DFT results

[TM] cubic MnRhCoAl [P-43m, #215]: near-Fermi-level density of states (DOS, window half-width ≈ 0.4 eV) = 0.651 states/eV per atom, spin polarization near the Fermi level = 59.86 %, largest local spin magnetic moment μ_spin = 3.325 μ_B
[DFT (r2SCAN)] cubic Cr3Al [Pm-3n, #223]: incompressibility = 229 GPa
[DFT (r2SCAN)] orthorhombic Cu12Ga3Ge [Fmm2, #42], (100)-plane biaxial strain: +1%: calculated band gap E_g = 0.0 eV
[r²SCAN+rVV10] tetragonal BaSb4O6 [P4/mmm, #123] (remark: doubtful): 589 nm reflectivity = 28.67 %, index of refraction n for 589 nm light = 2.642, imaginary part of the refractive index at 589 nm = 1.246
[HSE12] trigonal Mg3SSe2 [P3m1, #156]: calculated minimum vertical band gap = 4.058 eV, hole conductivity effective mass (directional harmonic mean) = 0.794 mₑ
[DFT-PBEsol] Pd4Mg3Al [P4/mmm], P4/mmm order with 33% unlike pairs: near-Fermi-level density of states (DOS, window half-width ≈ 0.4 eV) = 0.366 states/eV per atom
[MACE-MPA-0 (machine-learned potential)] rhombohedral CdGeO3 [R-3c, #167]: V/N = 11 Å³/atom; vs experiment: CdGeO3 (C2/c): volume = 12.98 Å³/atom (diffraction)
[MACE-MPA-0 (machine-learned potential)] rhombohedral CsInS2 [R-3m, #166]: incompressibility = 44 GPa
[PBEsol+DMFT] Rh4Ni3 [Cm], at 7.5 GPa: maximum PM-phase persistent d-shell moment = 0.259 μ_B, highest instantaneous on-site magnetic moment of the d electrons = 1.291 μ_B, mass enhancement factor = 1.581
[r²SCAN+D3(BJ)] C18H12N4 [P-1], at 2 GPa: V/N = 9 Å³/atom; vs experiment: C18H12N4 (P-1) at ambient pressure: volume = 11.19 Å³/atom (295 K, diffraction)
[DFT-PBEsol] Ba4N2HCl [R-3m] (remark: doubtful: two programs disagree under PBEsol): enthalpy of formation = -1.0 eV/atom
[DFT-PBEsol] monoclinic Cu2ZnSiS4 [Pc, #7]: hole conductivity effective mass (directional harmonic mean) = 0.665 mₑ
[GFN1-xTB (tight binding)] β-Si3N4 [P63/m], -0.8% uniaxial strain along [0001]: electron effective mass m* = 1.23 mₑ; vs experiment: Si3N4 (amorphous): electron mass = 0.5 m_e (film, approximate value)
[DFT (r2SCAN)] rhombohedral K2InBiBr6 [R3, #146]: V/N = 39 Å³/atom
[hybrid DFT (HSE06)] AgBC4N4 [P-43m], +1.6% uniaxial strain along [001], other dimensions held: calculated minimum vertical band gap = 6.202 eV, E(ε) − E(0) = 0.315 meV atom⁻¹, uniaxial stress σ (positive in tension) = 0.542 GPa
[GFN1-xTB (tight binding)] trigonal Ge3Si2C [P3m1, #156], shear strain of +3% between the [11-20] and [0001] directions: calculated band gap E_g = 0.0 eV
[rigid-ion Morse (force field)] tetragonal Li2O [P4_2/mnm, #136]: V/N = 10 Å³/atom; vs experiment: Li2O (Fm-3m): volume = 8.26 Å³/atom (diffraction)
[SCAN+rVV10] monoclinic Hf2SnSSe5 [Cm, #8]: calculated minimum vertical band gap = 0.690 eV
[PET-OMat-S (machine-learned potential)] MgAu5P [P4/mmm]: arithmetic mean of the Voigt and Reuss shear moduli = 15.87 GPa, isotropic Young's modulus in the Voigt–Reuss–Hill (VRH) scheme = 45.40 GPa, second-order elastic constant C11 = 136.0 GPa, second-order elastic constant C12 = 91.58 GPa, second-order elastic constant C13 = 97.15 GPa, second-order elastic constant C33 = 129.0 GPa
[LDA (VWN)] cubic GeS [F-43m, #216] (remark: doubtful: it includes the strain energy of another functional's geometry): total energy with respect to the NaCl-type structure = 394.5 meV atom⁻¹
[DFT-PBEsol] rhombohedral La4ZnAg2Ga [R-3m, #166], ordered R-3m structure with 100% unlike-atom pairs: V/N = 26 Å³/atom
[DFT-PBEsol] monoclinic CrMo2Mn6Si3 [C2/m, #12]: enthalpy of formation = -0.3 eV/atom
[DFT-PBEsol] Ga6AsP5 [C222], +1.6% uniaxial strain along [010], other dimensions held: calculated band gap E_g = 1.4 eV
[MACE-MPA-0 (machine-learned potential)] rhombohedral CsOsBr6 [R-3m, #166]: frequency of the lowest Γ-point optical mode (negative values denote imaginary frequencies) = -26.78 cm⁻¹